Task: estimate the rSCAN result for BiYO3 [Pna21] (remark: doubtful: it includes the strain energy of another functional's geometry).
Answer: formation energy -2.6 eV/atom

Q: What does r2SCAN give for N₄Pb₃SiTi₈ [R3̄m, no. 166]?
A: The formation energy is -1.0 eV/atom.

Task: estimate the r2SCAN result for Sc2Hf2BiAs [Imma].
Answer: density of states within about 0.4 eV of the Fermi level 0.738 states/eV per atom and energy of mixing from ScHfBi and ScHfAs in the P4/nmm structure 49.58 meV/atom

Q: What does LDA give for the Ca₃Mg₄(0001) surface [P6₃/m, no. 176] (10.9 Å thick) (remark: doubtful: it includes the strain energy of another functional's geometry)?
A: The surface energy is 0.7 J/m2.

Task: estimate the DD-r²SCANH result for the point defect Rh_{Cu} (site 1 of 2) in kesterite Cu₂GeS₄Zn (1 of 10 replaced).
Answer: computed widest gap near the Fermi level 1.245 eV, computed gap between filled and empty levels 1.245 eV, net spin moment of the cell 2 μB and largest spin moment on one atom 1.339 μB
In experiments on undoped Cu2GeS4Zn (I-4), the band gap is 2.11 eV (10 K, optical transmission).

Q: What does TM give for the point defect Gaᵢ× in Ga₃InP₃Sb [Pmm2, no. 25] (vs. pure elements, 32 atoms/cell) (remark: doubtful: it includes the strain energy of another functional's geometry)?
A: The formation energy is 2.2 eV.

Task: estimate the r²SCAN+D3(BJ) result for Sb substituting for Te (site 1 of 2) in Pt5S2Se6Te2 [P1] (1 in 4).
Answer: density of states within about 0.4 eV of the Fermi level 0.213 states/eV per atom

Task: estimate the BEEF-vdW result for the LaMg₂Zn₄(100) surface [I4/mmm, no. 139] (10.4 Å thick) (remark: doubtful: it includes the strain energy of another functional's geometry).
Answer: surface energy 0.9 J/m2

Q: What does HSE06 give for the point defect V_{N}× (next to 2 Nb) in N₂NbY [Pnma, no. 62] (supercell of 32 atoms)?
A: The density of states within about 0.4 eV of the Fermi level is 0.256 states/eV per atom.

Task: estimate the rev-vdW-DF2 result for Fe₈S₄Se₃Te [I4mm, no. 107].
Answer: density of states within about 0.4 eV of the Fermi level 0.773 states/eV per atom and energy of mixing from Fe2SSe and Fe2STe in the P4mm structure 1.360 meV/atom

Task: estimate the r2SCAN result for Fe substituting for Ga in β-GaS [P63/mmc] (1 in 16) (remark: doubtful: it includes the strain energy of another functional's geometry).
Answer: substitution energy 1.7 eV

Task: estimate the HSE06 result for the MoNi₃Pt₃(0001) surface [P6₃/m, no. 176] (10.7 Å thick).
Answer: density of states within about 0.2 eV of the Fermi level 0.589 states/eV per atom

Q: What does r²SCAN+D3(BJ) give for Ga6Se5S [Cm]?
A: The formation energy is -0.7 eV/atom.

Task: estimate the EAM (force field) result for Al₃Cu₂NiZr₃ [P6̄2m, no. 189].
Answer: shear modulus (Hill average) 31.30 GPa, Young's modulus (Hill average) 86.36 GPa, elastic constant C11 149.4 GPa, elastic constant C12 100.7 GPa, elastic constant C13 107.4 GPa and elastic constant C33 145.7 GPa

Task: estimate the LDA result for a (001) film of VFe2Pt2 (about 8 Å thick ({110} on the underlying tetragonal axes)) (remark: doubtful).
Answer: work function 5.1 eV

Q: What does HSE06 give for the GaNSr(100) surface [P4/nmm, no. 129] (13.2 Å thick)?
A: The density of states within about 0.2 eV of the Fermi level is 0.110 states/eV per atom.

Task: estimate the SCAN result for Ag₂BaSe₂SiTe₂ [Fmm2, no. 42].
Answer: mean electron effective mass 0.16 m_e

Task: estimate the HSE06 result for BeP₂Si [I4̄2d, no. 122].
Answer: computed band gap 1.9 eV

Q: What does MACE-MPA-0 (machine-learned potential) give for S₃Zr₂ [R3̄, no. 148]?
A: The volume is 21 Å³/atom.

Q: What does LDA give for V9Te8 [P1]?
A: The density of states within about 0.4 eV of the Fermi level is 0.723 states/eV per atom.

Task: estimate the HSEsol result for Sc₃Y₅ [P4mm, no. 99].
Answer: density of states within about 0.4 eV of the Fermi level 1.460 states/eV per atom

Task: estimate the SevenNet-0 (machine-learned potential) result for the point defect Sb_{Y}× (next to 3 Sb and 3 Te) in PSb₃Te₄Y₈ [R3̄m, no. 166] (vs. pure elements, 32 atoms/cell).
Answer: formation energy 2.3 eV

Task: estimate the r2SCAN result for a slab model of the (100) surface of Cs₂F₅MoO (film thickness ~10 Å, {110}-oriented with respect to the parent cubic axes, Cl in place of the outermost F).
Answer: net magnetic moment 0.1 μB/atom

Q: What does LDA give for Te substituting for Sb in Sc2AsSb [R-3m] (1 in 7) (remark: doubtful: it includes the strain energy of another functional's geometry)?
A: The substitution energy is -0.9 eV.